CsO in Immm by r²SCAN → electron effective mass 0.58 m_e
MoNbSe₄ in No. 187, at a pressure of 2 GPa by PBE+D3(BJ) → unit-cell parameter a 3.322 angstrom, c-axis lattice parameter 12.31 angstrom, density ρ 7.125 g/cm3, mean nearest-neighbour distance 2.549 angstrom, minimum first-shell coordination distance d_min of Se 2.529 angstrom, longest Se–X distance (X = first-shell neighbor) 2.568 angstrom
lithium hydride in No. 225, uniaxial [111] strain of +1.6% by PBEsol+D3(BJ) → atomic volume 7 Å^3/atom [experiment: unstrained LiH (Fm-3m): volume 8.45 Å³/atom (diffraction)]
grattarolaite (Fe3PO7) in R3m, +1.2% biaxial strain in the (0001) plane by LDA+U (remark: not the ground state; doubtful) → electron effective mass 2.62 m_e
calcium dihydride in No. 225, at a pressure of 4.5 GPa by AM05 → atomic volume 12 Å^3/atom [experiment: CaH2 (Pnma) at ambient pressure: volume 11.98 Å³/atom (diffraction)]
InAlP2 in P-4m2, +0.8% biaxial strain in the (001) plane by GFN1-xTB (tight binding) → atomic volume 24 Å^3/atom
elemental potassium in No. 229 by GGA-PBE → atomic volume 73 Å^3/atom [experiment: volume 72.23 Å³/atom (78 K, diffraction)]
WNiAl₁₀ in No. 149 by RPBE → electronic density of states near the Fermi level (within about 0.4 eV) 0.480 states/eV per atom
Ge2Si5C in Pmm2 by rev-vdW-DF2 → electronic density of states near the Fermi level (within about 0.2 eV) 0.034 states/eV per atom
InGaAl₂P₄ in No. 6, uniaxial [010] strain of +0.75% by r²SCAN → atomic volume 22 Å^3/atom
Zn2GaAl3O8 in R-3m by GGA-PBEsol → Voigt–Reuss–Hill shear modulus 97.86 GPa, Hill-averaged Young's modulus 252.1 GPa, elastic modulus C11 347.1 GPa, elastic modulus C12 127.0 GPa, elastic modulus C13 113.0 GPa
Ba₂TiSnO₆ in No. 123 by rigid-ion Morse (force field) → atomic volume 13 Å^3/atom
zinc-blende gallium bismide in No. 216 by GGA-PBEsol → νH 0.284, longitudinal wave speed cL in a polycrystal 3.108 km s⁻¹, polycrystalline shear wave velocity 1.708 km s⁻¹, elastic Debye temperature θD 179.0 K
NiCdTi₂O₆ in No. 146 by GGA-PBEsol → density ρ 5.630 g/cm3, mean nearest-neighbour distance 1.927 angstrom, unit-cell parameter a 5.133 angstrom, c-axis lattice parameter 14.07 angstrom, Cd-site bond length averaged over the 6 nearest neighbours 2.289 angstrom
wurtzite ZnSe in P63mc by GGA-PBEsol (remark: without LO-TO splitting) → highest Γ-point phonon frequency 214 cm^-1 [experiment: ZnSe (zinc blende, F-43m): highest zone-centre phonon 205 cm⁻¹ (powder, 300 K, Raman scattering)]
InGa4AlN6 in Cm by MS2 (remark: doubtful: it includes the strain energy of another functional's geometry) → formation energy from the elements -0.5 eV per atom